Computed values

Compound  Symmetry  System  Functional  Remark  Result  observed
GaInSe2  No. 156  applied [11-20]–[0001] shear of +3%  rVV10  -  calculated band-gap energy 0.00 eV  -
Sc2Se2O6ClF  Pm  -  r²SCAN  without LO-TO splitting  top zone-centre optical mode 882 cm-1  -
RhAgCs2Cl6  No. 225  at the lattice parameters of Cs2KRhCl6  HSE06  -  calculated band-gap energy 2.30 eV  -
K6B2SbAsP2  No. 1  -  r²SCAN  -  average electron effective mass 0.72 m_e  -
Sn4Ag2Pd  No. 166  -  r²SCAN  -  average volume per atom 23.2 Å³/atom  -
coesite (SiO2)  C2/c  -0.5% biaxial strain in the (010) plane  r²SCAN  -  average volume per atom 11.4 Å³/atom  unstrained SiO2 (C2/c): volume 11.38 Å³/atom (diffraction)
CrC4  P4/mnc  -  PBEsol+SOC  -  calculated band-gap energy 0.00 eV  -
Pt2HfSr  No. 123  -  OFR2  -  E_form -0.95 eV per atom  -
Lu2O2Te  P-3m1  on the lattice of Lu2O2Se  r²SCAN  -  calculated direct band gap 1.135 eV  -
Hf2Sc2O5Se2  No. 139  -  PBEsol  -  calculated direct band gap 1.289 eV  -
Si2CGe  No. 31  -  rev-vdW-DF2  -  calculated band-gap energy 0.00 eV  -
ZnGaInO4  No. 160  uniaxially strained by -2% along [0001]  PET-OMAD-S+D3(BJ) (machine-learned potential)  -  Tr(κ_L)/3 at 300 K 16.52 W/m-K; κ_L perpendicular to c at 300 K 19.94 W/m-K; c-axis lattice thermal conductivity at 300 K 9.687 W/m-K; mean phonon thermal conductivity κ_ph at 300 K, excluding phonon-isotope scattering 16.89 W/m-K  -
PtMoTiHf  No. 99  -  r²SCAN  -  E_form -0.65 eV per atom  -
W2MoS6  Cm  +2.4% biaxial strain in the (001) plane, other dimensions held  MS-B86bl  -  calculated direct band gap 1.529 eV  -
Bi2O2BrI  No. 99  -  rev-vdW-DF2  -  softest optical mode frequency at q = 0 (negative if unstable) 54.74 cm-1; Tr(κ_L)/3 at 300 K 2.866 W/m-K; κ_L perpendicular to c at 300 K 3.998 W/m-K; c-axis lattice thermal conductivity at 300 K 0.602 W/m-K; mean phonon thermal conductivity κ_ph at 300 K, excluding phonon-isotope scattering 2.872 W/m-K  -
NiRh2MgC  No. 123  under biaxial strain of -1.6% in the (110) plane  PBEsol  -  softest optical mode frequency at q = 0 (negative if unstable) 92.64 cm-1  -
CdZn3Mg2Se2Te4  No. 5  -  PET-OMat-S (machine-learned potential)  -  bulk modulus 41 GPa  -
SbNS2F6  C2/m  at 2 GPa  r²SCAN+D3(BJ)  -  average volume per atom 14.9 Å³/atom  -
B5N2As3  No. 160  under an applied pressure of 3 GPa  r²SCAN  -  calculated band-gap energy 0.00 eV  -
Ge2Si5C  No. 38  -  PBEsol  -  E_form 0.27 eV per atom  -
Ag3LiCs2Cl4I2  No. 1  -  r²SCAN  -  ⟨ε_∞⟩ 3.090; direction-averaged n(0) 1.758  -
Mn2IrGe  P4/mmm  -  MS-B86bl  -  density of electronic states g(E) within roughly 0.2 eV on either side of the Fermi level 0.599 states/eV per atom; mean Fermi velocity ⟨v_F⟩ 3.240 10⁵ m/s; electron spin polarization in an energy window around E_F -36.63 %; maximum local spin moment 3.348 μ_B  -
GaCd2LiTe4  No. 121  -  DD-RSH-CAM  -  calculated band-gap energy 2.33 eV  -
AlTa3C2  No. 194  under an applied pressure of 16 GPa  HSE06  -  density of electronic states g(E) within roughly 0.4 eV on either side of the Fermi level 0.101 states/eV per atom  -
Ni4ZrMg  No. 216  -  PBEsol  -  density of electronic states g(E) within roughly 0.2 eV on either side of the Fermi level 0.599 states/eV per atom; VRH shear modulus G 79.84 GPa; aggregate Young's modulus Y (VRH) 207.0 GPa; elastic constant C11 249.2 GPa; elastic constant C12 129.4 GPa; elastic constant C44 96.76 GPa  -
PdCs2H4  No. 136  uniaxially strained by +3.6% along [001]  r²SCAN  -  average volume per atom 24.9 Å³/atom  -
Zn5SSe4  No. 160  under biaxial strain of -1.2% in the (11-20) plane  PBEsol  without LO-TO splitting  top zone-centre optical mode 322 cm-1  -
AuCaSi3  No. 107  at the lattice parameters of CaCuSi3  r²SCAN  -  calculated band-gap energy 0.00 eV  -
phenacite-type Ge3N4  -  -  MACE-MPA-0 (machine-learned potential)  -  average volume per atom 12.7 Å³/atom  -
Ni2LaP2  No. 139  under biaxial strain of +1% in the (001) plane  r²SCAN  -  cell parameter a 4.031 Å; lattice parameter c 9.569 Å; ρ 6.798 g cm⁻³; ⟨d_NN⟩ 2.466 Å; d_min(La–first shell) 3.125 Å; distance from La to its farthest first-shell neighbor 3.128 Å  unstrained Ni2LaP2 (I4/mmm): a = 4.01, c = 9.604 Å (295 K, X-ray diffraction)
IrMoZrTi  No. 216  -  PBEsol  -  average volume per atom 16.1 Å³/atom  -
GaPS2Se2  P1  on the lattice of AlPS2Se2  r²SCAN  -  ⟨d_NN⟩ 2.146 Å; mean Ga-site bond distance (CN = 4) 2.364 Å  -